Computed values

Ca2CuO3 in Immm, substitutional H impurity at the O site (H_O) (next to 1 Cu), doped with 3.7% hydrogen | hybrid DFT (HSE06) | density of states N(E) averaged over approximately E_F ± 0.4 eV: 0.096 states/eV per atom
Heusler GaNi2Ta, (110) surface plane, film thickness 8.4 Å | DFT (r2SCAN) | average nearest-neighbor distance: 2.480 Å | slab thickness d between the centres of the outermost atoms: 6.376 Å | shortest interatomic distance d_min: 2.457 Å
Pd3Cu2 in P4/mmm, (001) surface, 9.0 Å film | HSEsol (remark: doubtful) | density of states N(E) averaged over approximately E_F ± 0.2 eV: 0.365 states/eV per atom
Ag2GeMgSe4 in I-4, (100) surface plane, film thickness 14.8 Å | HISS | CBM depth below vacuum: 4.97 eV
AgBiSn in F-43m, substitutional Au impurity at the Ag site (Au_Ag), doped with 25% gold | hybrid DFT (HSE06) (remark: doubtful) | density of states N(E) averaged over approximately E_F ± 0.4 eV: 0.352 states/eV per atom
S3SnZn in R-3 | rev-vdW-DF2 | average electron effective mass: 0.12 m0
O8Sr3V2 in C2, (100) surface plane, film thickness 8.7 Å | DFT (r2SCAN) | calculated bandgap energy: 3.47 eV; vs measured: bulk O8Sr3V2 (R-3m): optical gap 3.75 eV (powder, diffuse reflectance edge)
Rh2Ni in P-3m1 | MACE-MPA-0 (machine-learned potential) | lowest q = 0 optical phonon frequency ν_opt (minus sign if imaginary): 71.66 cm⁻¹
CuRh2Sr3 in R-3c, neutral Sr vacancy defect (Vac_Sr), 24-atom supercell | vdW-DF-cx | density of states N(E) averaged over approximately E_F ± 0.4 eV: 0.617 states/eV per atom
gahnite (Al2O4Zn) | DFT (r2SCAN) | unit-cell edge length a: 8.081 Å | crystallographic density D_x: 4.616 g/cm^3 | average nearest-neighbor distance: 1.917 Å | average distance between Zn and its 4 nearest neighbours: 1.949 Å; vs measured: a = 8.12 Å (gahnite, spinel), density 4.55 g/cm³ (gahnite)
CoNi3GeSi3 in R3 | HISS | density of states N(E) averaged over approximately E_F ± 0.4 eV: 0.194 states/eV per atom
BiInTe2 in R3m, substitutional Hg impurity at the In site (Hg_In), 1/7 substitution | DFT (PBEsol) | ΔE_sub: 0.33 eV
Ag3Au4Cd2 in C2/m | DFT (r2SCAN) | crystallographic density D_x: 13.78 g/cm^3 | average nearest-neighbor distance: 2.906 Å | unit-cell edge length a: 9.199 Å | lattice parameter b: 4.203 Å | c: 8.750 Å | lattice parameter β (conventional cell): 107.8 degrees
Al2MnPd in P4/mmm, neutral Mn-on-Pd antisite (Mn_Pd), 32-atom supercell | DFT (PBEsol) | density of states N(E) averaged over approximately E_F ± 0.4 eV: 0.520 states/eV per atom | spin polarization P close to the Fermi level: -41.58 % | net magnetic moment of the simulation cell (spin only): 17.82 μB | largest single-site spin moment (m_max): 2.078 μB
Sc5C in C2/m | SOGGA | calculated bandgap energy: 0.00 eV
PdSbZr in Pnma, (001) surface plane, film thickness 15.8 Å | HISS | density of states N(E) averaged over approximately E_F ± 0.2 eV: 0.400 states/eV per atom
InNiY in P-62m, (10-10) surface plane, film thickness 12.7 Å | EV93 | work function: 2.88 eV
FLaS in P4/nmm | LDA (VWN) | calculated widest band gap in the vicinity of the Fermi level: 1.318 eV | calculated E_gap (HOMO-LUMO): 1.318 eV; vs measured: optical gap 2.8 eV (at an unstated temperature)
AgCl6CsTe in P312 | DFT (PBEsol) | single-crystal elastic constant C33: 13.16 GPa | single-crystal elastic constant C44: 5.26 GPa | Poisson's ratio from the Hill-averaged bulk and shear moduli: 0.369 | speed of sound (longitudinal, polycrystalline): 2.404 km/s | v_t (polycrystal): 1.094 km/s | θ_D from the mean sound velocity: 112.6 K
BaLaNi2As2 in P-3m1, Sb substituting for As, 1 in 8 | DFT (PBEsol) | ΔE_sub: 0.61 eV
Pd9Sc2Te in P4/mmm, substitutional Pt impurity at the Pd site (Pt_Pd) (site 4 of 4), doped with 11.1% platinum | DFT (r2SCAN) | density of states N(E) averaged over approximately E_F ± 0.4 eV: 0.598 states/eV per atom
Co3Fe2Mn in Cmmm, (010) surface plane, film thickness 8.0 Å | DFT (PBEsol) | work function: 5.00 eV
Ga2InNi2 in P-3m1 | DFT (PBEsol) | formation energy from the elements: -0.30 eV/atom
YFeGe2 in R-3m | PBEsol+DMFT (remark: not the ground state) | largest long-lived d-shell local moment in the paramagnetic state: 1.000 μB | maximum instantaneous local moment of a d shell: 1.962 μB